Computed values

Q: What does Vashishta (force field) give for ZB indium(III) phosphide (-2% biaxial strain in the (001) plane) (remark: without LO-TO splitting)?
A: The highest-frequency Γ mode without LO–TO splitting is 334 cm⁻¹.
In the lab, unstrained InP (zinc blende (B3), F-43m) shows a highest zone-centre phonon of 306.9 cm⁻¹ (confocal micro-Raman).